Simulation summary

With GGA-PBEsol, we obtain for L12 Pd3Sc a cell volume per atom of 15.3 Å³/atom. In experiments on it, the volume is 15.50 Å³/atom (diffraction).
With r²SCAN+rVV10, we obtain for Ca2IrInO6 (C2/m) a N(E) within ~0.2 eV of E_F of 0.411 states/eV per atom, a DOS spin polarization near E_F of -99.90 % and a maximum site-projected spin moment of 1.165 μB.
With PET-MAD-S 1.6 (machine-learned potential), we obtain for Ag6HgGa (P4/mmm) a bulk modulus B of 81 GPa.
With GW (G₀W₀@r²SCAN), we obtain for Al4CO4 (Cmc21) a calculated bandgap of 6.08 eV.
Calculations on IrCr5 (#123) (ε_biax = -1.5% in the (001) plane) with MACE-MPA-0 (machine-learned potential) yield a cell volume per atom of 12.3 Å³/atom.
Calculations on CdSn2S3 (#65) (ordered Cmmm structure) with GGA-PBEsol yield a formation energy from the elements of -0.48 eV per atom.
Calculations on CuAuSb (#198) with GGA-PBEsol yield a formation energy from the elements of 0.01 eV per atom.
Calculations on Zn5Cu4 (#139) (ε_biax = +1% in the (001) plane) with r²SCAN yield a cell volume per atom of 12.7 Å³/atom.